DFT results

Crystal & Symmetry & Case & Theory & Remark & Result & expt. \\
\hline
orthorhombic PdPtNi$_{2}$ & #65 & in the FePtNi$_{2}$ lattice & LAK & - & net magnetic moment 0.59 μB/atom & - \\
IrCu & P-1 & - & PET-OMAD-S (machine-learned potential) & without LO-TO splitting & highest zone-center phonon frequency 322 cm-1 & - \\
trigonal AlBN$_{2}$ & #164 & under an applied pressure of 1.5 GPa & PBE+D3(BJ) & - & change in volume -5.172 % & - \\
rhombohedral Cd$_{5}$ZnS$_{6}$ & #146 & (0001) biaxial strain, ε = -3% & GGA-PBE & - & calculated band gap 1.22 eV & - \\
rhombohedral YbGePCl & #160 & (0001) biaxial strain, ε = +0.8% & rev-vdW-DF2 & - & volume 24.0 Å³/atom & - \\
rock-salt rubidium bromide & - & under biaxial strain of +3% in the (110) plane, other dimensions fixed & GGA-PBE & - & static dielectric constant 6.7 & unstrained RbBr (Fm-3m): static permittivity 4.8 \\
hexagonal Ni$_{3}$Pt & #187 & - & GGA-PBE & - & volume 12.5 Å³/atom & - \\
Pt2PdNiSi4 & Pm & - & MACE-MPA-0 (machine-learned potential) & - & volume 14.3 Å³/atom & - \\
wurtzite AlAs & P63mc & +1.5% biaxial strain in the (0001) plane & GGA-PBEsol & - & volume 23.4 Å³/atom & unstrained AlAs (F-43m): volume 22.67 Å³/atom (diffraction) \\
monoclinic TiTaVSi$_{6}$ & #3 & - & SCAN & - & formation energy -0.45 eV/atom & - \\
half-Heusler TiPtGe & F-43m & +2.4% uniaxial strain along [001], other dimensions held & GGA-PBE & - & mean distance to the nearest neighbour 2.614 Å; shortest distance from Ti to its first shell of neighbours 2.614 Å; longest distance from Ti to its first shell of neighbours 2.614 Å & - \\
InSb-IV & Cmcm & +1.6% uniaxial strain along [001], other dimensions held & GGA-PBE & - & density of states within about 0.4 eV of the Fermi level 0.374 states/eV per atom & - \\
Ta3Nb2C5 & C2/m & - & r²SCAN & - & lattice constant a 10.50 Å; lattice constant b 3.161 Å; lattice constant c 7.750 Å; density 11.70 g/cm³; mean distance to the nearest neighbour 2.223 Å; β of the conventional cell 119.5 ° & - \\
rhombohedral CsBiF$_{4}$ & #166 & shear strain of +2.25% between the [0001] and [1$\bar{1}$00] directions & LAK & - & calculated band gap 5.19 eV & - \\
rhombohedral InBiNi$_{2}$O$_{6}$ & #146 & - & GGA-PBEsol & without LO-TO splitting & highest zone-center phonon frequency 528 cm-1 & - \\
CdSnO2 & I4mm & - & DFT-LDA & - & volume 17.5 Å³/atom & - \\
CoNiO2 & P2/m & +1.6% biaxial strain in the (100) plane & GGA-PBE & - & longest distance from Co to its first shell of neighbours 2.161 Å; strain normal to the (100) plane -1.584 % & - \\
rhombohedral Au$_{6}$CdZrSe$_{6}$ & #146 & under an applied pressure of 4 GPa & HSEsol & - & calculated smallest direct gap 0.725 eV & - \\
tetragonal BaCaHf$_{2}$O$_{6}$ & #123 & - & GGA-PBE & - & volume 14.2 Å³/atom & - \\
orthorhombic HfWO$_{5}$ & #31 & under biaxial strain of +2% in the (100) plane, other dimensions fixed & r²SCAN & - & mean electron effective mass 0.87 m_e & - \\
orthorhombic GeSc$_{2}$SeTe$_{3}$ & #44 & - & GGA-PBE & - & hole mass (harmonic mean over directions) 0.407 m_e & - \\
L12 AuCu3 & Pm-3m & - & GGA-PBEsol & - & elastic Debye temperature 301.9 K & Debye temperature 285 K (calorimetric, low-temperature limit) \\
tetragonal AlTaO$_{4}$ (aluminium tantalate) & #109 & - & SevenNet-0 (machine-learned potential) & - & formation energy -2.93 eV/atom & - \\
orthorhombic Nb$_{3}$WO$_{8}$ & #65 & under an applied pressure of 12 GPa & GGA-PBEsol & - & density of states within about 0.4 eV of the Fermi level 0.439 states/eV per atom & - \\
tetragonal ordered Sn$_{0.5}$Ge$_{0.5}$O$_{2}$ & #113 & - & r²SCAN & - & elastic Debye temperature 639.6 K & - \\
cubic Ga$_{4}$PN$_{3}$ & #215 & - & r2SCAN+SOC & - & shear modulus (Hill average) 89.04 GPa; Young's modulus (Hill average) 223.8 GPa; elastic constant C11 229.8 GPa; elastic constant C12 114.7 GPa; elastic constant C44 119.3 GPa; Poisson's ratio (Hill average) 0.256 & - \\
tetragonal NaLaHf$_{2}$O$_{6}$ & #123 & - & GGA-PBEsol & doubtful & hole mass (harmonic mean over directions) 1.619 m_e & - \\
chalcopyrite copper gallium selenide & #122 & +1% uniaxial strain parallel to [001] & PBEsol+D3(BJ) & without LO-TO splitting & highest zone-center phonon frequency 257 cm-1 & unstrained CuGaSe2 (I-42d): highest zone-centre phonon 257 cm⁻¹ (polarised infrared reflectivity) \\
tetragonal Pb$_{2}$SnTiO$_{6}$ & #99 & (001) biaxial strain, ε = -1.5% & PET-OMat-S (machine-learned potential) & - & volume 14.2 Å³/atom & - \\
GeBi$_{2}$Te$_{4}$ & - & free-standing 2D crystal, uniaxial Δa/a$_{0}$ = -1%, with a the shortest lattice vector & GGA-PBEsol & - & mean electron effective mass 0.09 m_e & - \\
rhombohedral TlNbCGe & #160 & - & DFT-LDA & doubtful: it includes the strain energy of another functional's geometry & formation energy 0.49 eV/atom & - \\
monoclinic TiNiSi$_{4}$ & #13 & under an applied pressure of 10 GPa & SCAN & - & volume 12.2 Å³/atom & - \\